Simulation summary

When WC-type ReC is calculated with r²SCAN, the crystallographic density Dx is 16.49 g/cm3, the crystal binding energy relative to isolated atoms is 7.39 eV/atom and the N(EF) is 0.362 per eV per atom.

We ran r²SCAN on B6Bi [Pm-3m] and found that its maximum phonon frequency ω_max at the Gamma point (no NAC) is 1219 cm^-1, its lowest optical phonon frequency is 66 cm^-1 and its phonon ω_rms is 636 cm^-1.

We ran r²SCAN+rVV10 on Li4SrN2 [I41/amd] and found that its crystallographic density Dx is 2.48 g/cm3, its E_hull (compound itself excluded from the hull) is -14 meV per atom and its crystal binding energy relative to isolated atoms is 3.13 eV/atom.

When KHCO2 [Cmcm] is calculated with r²SCAN, of the electrons alone, at long wavelengths, the refractive index is 1.478 and the birefringence Δn is 0.171.

When CsP2 [P21/m] is calculated with r²SCAN, the atomic volume is 37.6 Å^3/atom.

We ran HSE on PbS [P63/mmc] and found that its formation energy is -0.50 eV/atom. In the lab, PbS (Fm-3m) shows a formation enthalpy of -100 kJ/mol (298 K).

We ran r²SCAN on LiCl [P63/mmc] and found that its formation energy is -2.05 eV/atom. Experiment gives LiCl (Fm-3m) a formation enthalpy of -405 kJ/mol (298 K).

When BSeBr [Pnma] is calculated with r²SCAN+D4, the net spin moment is 0.00 μ_B/atom.

We ran r²SCAN+rVV10 on CaSnP2S6 [P21] and found that its atomic volume is 22.2 Å^3/atom.

We ran GGA-PBEsol on Ni3InPbS2 [R-3m] and found that its atomic volume is 16.5 Å^3/atom.

We ran r²SCAN on Ta4N5 [I4/m] and found that its ρ(300 K) is 77.7 μΩ·cm.

When NiAs-type BaO [P63/mmc] is calculated with the Bethe-Salpeter equation (on r²SCAN's bands), the lowest singlet exciton binding energy from the Bethe–Salpeter equation is 0.371 eV, the splitting between the lowest singlet and the lowest bright exciton is 25 meV, the energy difference ΔE between the first non-dark singlet state and the lowest singlet state is 25 meV, the first bright exciton's total oscillator strength is 0.67 per nm³, the f_osc (first bright exciton, optimal polarization) is 2.0 per nm³ and the energy of the lowest singlet exciton relative to the lowest triplet is 17.5 meV. When BaO (Fm-3m) is measured, the exciton binding energy is 56 meV.

When ZrIBr [P-3m1] (temperature: 300) is calculated with Boltzmann equation in r²SCAN+rVV10, the r2SCAN BTE lattice thermal conductivity at room temperature, averaged over x, y and z is 10.85 W m-1 K-1.

We ran r²SCAN on delafossite AgScO2 [R-3m] and found that its effective hole mass mh* along the direction of largest mass is 1.30 m₀, its energy separation between the highest and second-highest valence bands at the VBM k-point is 1.11 eV, its closest approach in energy of the next band to the lowest conduction band in the vicinity of the CBM is 2.04 eV, its minimum splitting between the top two valence bands near the VBM is 1.01 eV, its absolute CBM offset between spin channels is 0.00 eV and its magnitude of the exchange splitting of the valence band edge is 0.00 eV.

When pyrochlore AgSbO3 is calculated with HSE, the calculated minimum direct band gap is 2.12 eV. Experimentally, it has a band gap of 2.3 eV (powder, spectroscopic ellipsometry).

We ran an optimally tuned hybrid (PBE-based) on hexagonal LaCl3 [P63/m] and found that its SR exact-exchange weight from optimal tuning is 42.5 % and its quadratic spread of the Wannier function used to tune the functional is 1.56 Å².